cubic SrTiO3 (Pm-3m), +1.5% biaxial strain in the (001) plane by PBE -> cell volume per atom 12.5 A^3/atom; vs experiment: unstrained SrTiO3 (Pm-3m): volume = 11.91 Å³/atom (diffraction)
Ac2ZnPb (Fm-3m) by PBEsol -> elastic stiffness coefficient c44 22.60 GPa, VRH Poisson's ratio 0.349, longitudinal wave speed c_L in a polycrystal 2.664 km/s, polycrystalline transverse sound velocity 1.282 km/s, Debye temperature derived from elastic moduli 135.6 K
In2GaAl5N8 (P3m1), -1.6% (0001) biaxial strain by PBE+D3 -> computed band gap 0.92 eV
Ba3In2O6 (I4/mmm) by LDA (remark: doubtful: it includes the strain energy of another functional's geometry) -> formation energy per atom -2.48 eV per atom
GaAl2As3 (P3m1) by PBEsol -> reciprocal of the direction-averaged inverse hole effective mass 0.165 m_e
MgSiO3 (C2/m), -1.5% (100) biaxial strain by rigid-ion Morse (force field) -> cell volume per atom 10.1 A^3/atom; vs experiment: unstrained MgSiO3 (Pbca): volume = 10.41 Å³/atom (diffraction)
Zr4Mo5Fe3 (C2/m), ε = +2% along [010], all other strain components zero by PBE -> density of states N(E) averaged over approximately E_F ± 0.4 eV 0.969 states/eV per atom, spin polarisation of the electronic states near the Fermi level 8.21 %, highest spin moment of any atom 1.791 Bohr magnetons, strain-induced change in total energy 5.110 meV atom⁻¹, uniaxial normal stress (compression negative) 4.850 GPa
CsPbI3 (Pnma) by HSE06@PBE -> computed band gap 3.03 eV
Mg2Cd2O3S (P4/mmm) by optB88-vdW -> reciprocal of the direction-averaged inverse hole effective mass 0.581 m_e
Ca2TiNbO6 (Pmm2) by PBE+rVV10L -> density of states N(E) averaged over approximately E_F ± 0.2 eV 0.212 states/eV per atom
ZrSiSe (P4/nmm) by r²SCAN+rVV10 (remark: doubtful: it includes the strain energy of another functional's geometry) -> formation energy per atom -1.24 eV per atom
BaCdPF (P4/nmm) by PBE -> cell volume per atom 23.0 A^3/atom
GeSiCSn (P3m1) by rev-vdW-DF2 -> length of lattice vector a 3.361 Å, length of lattice vector c 15.37 Å, density ρ 5.111 g cm⁻³, average nearest-neighbor distance 2.204 Å
VS2, nanosheet by PBEsol -> electron work function 6.10 eV
ordered Ge0.5Si0.5O2 (Cmmm), +1.5% [100] uniaxial strain by PBEsol -> direction-averaged optical dielectric constant 4.029
Tl3GeF7 (P4/mbm), +1.6% (001) biaxial strain by r2SCAN -> CBM effective mass 0.50 m_e